According to LDA+U, CdTe has an isotropic shear modulus μ (Hill approximation) of 15.01 GPa, a Hill Young's modulus E_H of 40.63 GPa, a single-crystal elastic constant C11 of 58.26 GPa, a single-crystal elastic constant C12 of 40.01 GPa and a single-crystal elastic constant C44 of 20.96 GPa. Experimentally, it has a shear modulus of 14.2 GPa, a Young's modulus of 37 GPa (zincblende), a C11 of 53.51 GPa (zincblende, 298 K), a C12 of 36.81 GPa (zincblende, 298 K) and a C44 of 20.4 GPa (cubic).

At the PET-OMAD-S (machine-learned potential) level, ScCuCs₂Cl₆ (P3̄m1) shows an isotropic shear modulus μ (Hill approximation) of 7.30 GPa, a Hill Young's modulus E_H of 19.14 GPa, a single-crystal elastic constant C11 of 27.45 GPa, a single-crystal elastic constant C12 of 11.24 GPa, a single-crystal elastic constant C13 of 7.22 GPa and a single-crystal elastic constant C33 of 49.07 GPa.

According to RPBE, wurtzite CdSe (P63mc) has an isotropic shear modulus μ (Hill approximation) of 14.78 GPa, a Hill Young's modulus E_H of 39.44 GPa, a single-crystal elastic constant C11 of 60.77 GPa, a single-crystal elastic constant C12 of 32.28 GPa and a single-crystal elastic constant C13 of 25.84 GPa. In experiments on CdSe (P63mc), the shear modulus is 15.3 GPa, the Young's modulus is 42 GPa, the C11 is 74 GPa (hexagonal, class 6mm), the C12 is 46.1 GPa (wurtzite) and the C13 is 39.3 GPa (single crystal, 298 K).

According to PET-OMat-S (machine-learned potential), CsCl-type AgLi (Pm3̄m) has an isotropic shear modulus μ (Hill approximation) of 11.90 GPa, a Hill Young's modulus E_H of 32.44 GPa, a single-crystal elastic constant C11 of 43.28 GPa, a single-crystal elastic constant C12 of 37.59 GPa, a single-crystal elastic constant C44 of 27.51 GPa and a VRH Poisson's ratio of 0.363.

According to PET-OMat-S (machine-learned potential), NiIr₃Ge₂Si₂ (Pm) has an isotropic shear modulus μ (Hill approximation) of 67.27 GPa and a Hill Young's modulus E_H of 178.7 GPa.

At the SevenNet-l3i5 (machine-learned potential) level, Hg₃Cd₂MgSe₆ (P3m1) shows an isotropic shear modulus μ (Hill approximation) of 13.52 GPa, a Hill Young's modulus E_H of 36.75 GPa, a single-crystal elastic constant C11 of 65.86 GPa, a single-crystal elastic constant C12 of 35.01 GPa, a single-crystal elastic constant C13 of 30.08 GPa and a single-crystal elastic constant C33 of 68.18 GPa.

At the DFT (PBE) level, vacancy-ordered double perovskite HfRb₂Cl₆ (Fm3̄m) shows an isotropic shear modulus μ (Hill approximation) of 5.07 GPa, a Hill Young's modulus E_H of 13.00 GPa, a single-crystal elastic constant C11 of 15.35 GPa, a single-crystal elastic constant C12 of 7.23 GPa and a single-crystal elastic constant C44 of 5.89 GPa.

At the MACE-MPA-0 (machine-learned potential) level, GeSi₉ (I4̄m2) shows an isotropic shear modulus μ (Hill approximation) of 47.93 GPa, a Hill Young's modulus E_H of 120.9 GPa, a single-crystal elastic constant C11 of 159.4 GPa, a single-crystal elastic constant C12 of 29.00 GPa, a single-crystal elastic constant C13 of 63.87 GPa and a single-crystal elastic constant C33 of 126.5 GPa.

According to DFT (PBEsol), B1 TlCl has an isotropic shear modulus μ (Hill approximation) of 7.61 GPa, a Hill Young's modulus E_H of 20.61 GPa, a total energy with respect to the CsCl structure type of -1.06 meV/atom and a VRH Poisson's ratio of 0.354. When TlCl (Pm-3m) is measured, the shear modulus is 9.3 GPa, the Young's modulus is 25 GPa and the Poisson's ratio is 0.33.

At the PET-OMat-S (machine-learned potential) level, VGaCGe (P3m1) shows an isotropic shear modulus μ (Hill approximation) of 24.38 GPa, a Hill Young's modulus E_H of 67.55 GPa, a single-crystal elastic constant C11 of 115.7 GPa, a single-crystal elastic constant C12 of 80.47 GPa, a single-crystal elastic constant C13 of 81.11 GPa and a single-crystal elastic constant C33 of 186.2 GPa.

At the SevenNet-0 (machine-learned potential) level, Mg2Co3O5 (I-4m2) shows an isotropic shear modulus μ (Hill approximation) of 30.48 GPa, a Hill Young's modulus E_H of 84.18 GPa, a single-crystal elastic constant C11 of 173.5 GPa, a single-crystal elastic constant C12 of 72.94 GPa, a single-crystal elastic constant C13 of 106.5 GPa and a single-crystal elastic constant C33 of 139.9 GPa.

At the PET-OMat-S (machine-learned potential) level, Hg₄CsAs₃ (P4/mmm) shows an isotropic shear modulus μ (Hill approximation) of 7.11 GPa, a Hill Young's modulus E_H of 19.23 GPa, a single-crystal elastic constant C11 of 36.09 GPa, a single-crystal elastic constant C12 of 20.08 GPa, a single-crystal elastic constant C13 of 16.44 GPa and a single-crystal elastic constant C33 of 23.50 GPa.

According to PET-MAD-S 1.6 (machine-learned potential), CuAuHf₂Si₄ (P4̄m2) has an isotropic shear modulus μ (Hill approximation) of 75.68 GPa, a Hill Young's modulus E_H of 189.8 GPa, a single-crystal elastic constant C11 of 222.7 GPa, a single-crystal elastic constant C12 of 99.32 GPa, a single-crystal elastic constant C13 of 89.13 GPa and a single-crystal elastic constant C33 of 170.3 GPa.

According to CHGNet 0.3.0 (machine-learned potential), Cu (Fm-3m) has an isotropic shear modulus μ (Hill approximation) of 31.10 GPa, a Hill Young's modulus E_H of 87.97 GPa, a single-crystal elastic constant C11 of 188.8 GPa, a single-crystal elastic constant C12 of 161.9 GPa, a single-crystal elastic constant C44 of 53.94 GPa and a VRH Poisson's ratio of 0.414. In the lab, it shows a shear modulus of 44.1 GPa (fcc, polycrystal, annealed bar), a Young's modulus of 123 GPa (approximate value), a C11 of 168.3 GPa (fcc), a C12 of 122 GPa (fcc), a C44 of 75.4 GPa (fcc) and a Poisson's ratio of 0.34 (polycrystal, 295 K).

According to SevenNet-0 (machine-learned potential), Cu₃Co (Cmmm) has an isotropic shear modulus μ (Hill approximation) of 45.44 GPa, a Hill Young's modulus E_H of 123.6 GPa, a VRH Poisson's ratio of 0.360, a longitudinal wave speed c_L in a polycrystal of 4.831 km/s, a S-wave velocity of the polycrystalline material of 2.260 km/s and a θ_D^el of 334.2 K.

According to DFT (PBE), Li2PtC2 (P-3m1) has an isotropic shear modulus μ (Hill approximation) of 30.16 GPa, a Hill Young's modulus E_H of 78.57 GPa, a single-crystal elastic constant C11 of 52.52 GPa, a single-crystal elastic constant C12 of 24.64 GPa, a single-crystal elastic constant C13 of 19.26 GPa and a single-crystal elastic constant C33 of 619.6 GPa.